At the PBE level, AuAlSSe (R3m) shows a mean atomic volume of 18.9 Å^3/atom.

According to PBEsol, ordered Mg0.5Zn0.5O (R-3m) (-1% strain applied along the [11-20] axis) has a mean atomic volume of 9.5 Å^3/atom.

According to PET-OMAD-S (machine-learned potential), KLaHf2O6 (Amm2) (at 8 GPa, started as Amm2) has a mean atomic volume of 13.2 Å^3/atom.

According to PBEsol, Pb3HfTi2S9 (Cmmm) has a mean atomic volume of 22.4 Å^3/atom.

At the PBEsol level, Hf2SiC (P4/mmm) shows a mean atomic volume of 15.4 Å^3/atom.

According to PBE, CoAgCu (P3m1) (under biaxial strain of -1.5% in the (0001) plane) has a mean atomic volume of 13.5 Å^3/atom.

According to PET-MAD-S 1.6 (machine-learned potential), rock-salt TaN has a mean atomic volume of 10.6 Å^3/atom. When TaN (P6/mmm) is measured, the volume is 11.31 Å³/atom (diffraction).

At the PBEsol level, BaSrPI (R3m) shows a mean atomic volume of 36.2 Å^3/atom.

According to PET-OMat-S (machine-learned potential), CoNiCu2 (P4mm) (-2.4% biaxial strain in the (001) plane) has a mean atomic volume of 11.1 Å^3/atom.

At the PBE level, ScIrCo (Pnma) shows a mean atomic volume of 16.0 Å^3/atom.

According to PBE, half-Heusler LuNiBi (F-43m) (-0.5% biaxial strain in the (001) plane) has a mean atomic volume of 21.9 Å^3/atom.

At the PBE level, wurtzite InSb (under biaxial strain of +1% in the (11-20) plane) shows a mean atomic volume of 37.0 Å^3/atom. In the lab, unstrained InSb (F-43m) shows a volume of 33.85 Å³/atom (diffraction).

According to MEAM (force field), MnFe2Ni9 (Cmmm) (under biaxial strain of -1% in the (001) plane) has a mean atomic volume of 11.2 Å^3/atom.

At the GFN1-xTB (tight binding) level, β-tin Ge (I41/amd) shows a mean atomic volume of 19.2 Å^3/atom. Measurements on Ge (Fd-3m) find a volume of 22.64 Å³/atom (298 K, diffraction).

According to revPBE, CsSnI2Br (P4/mmm) (+0.8% biaxial strain in the (001) plane) has a mean atomic volume of 49.9 Å^3/atom.

At the PBE level, HfSn3Se8 (Cmmm) (pressurized to 1 GPa) shows a mean atomic volume of 26.5 Å^3/atom.

At the PBEsol level, NiAs-type NiBi (P63/mmc) (+1.6% biaxial strain in the (11-20) plane) shows a mean atomic volume of 19.1 Å^3/atom.

According to r2SCAN, HfWTi2O8 (Cm) (+4.5% strain applied along the [010] axis) has a mean atomic volume of 13.1 Å^3/atom.

At the PET-OMAD-S (machine-learned potential) level, antiperovskite K3OCl shows a mean atomic volume of 26.9 Å^3/atom.

At the PBE level, La2RuAlO6 (C2/m) shows a mean atomic volume of 12.0 Å^3/atom.

At the PBE level, Hf3Zr2C2N3 (Cm) shows a mean atomic volume of 12.2 Å^3/atom.

At the PBE level, SnGeO4 (Pmn21) (+0.5% uniaxial strain along [100]) shows a mean atomic volume of 11.1 Å^3/atom.

At the BLYP level, NaYAsBr (R3m) (at 2 GPa) shows a mean atomic volume of 27.4 Å^3/atom.

At the PBE level, MnGeO3 (R3c) (under biaxial strain of -1.2% in the (0001) plane) shows a mean atomic volume of 10.2 Å^3/atom. Experiment gives unstrained MnGeO3 (Pbca) a volume of 12.07 Å³/atom (diffraction).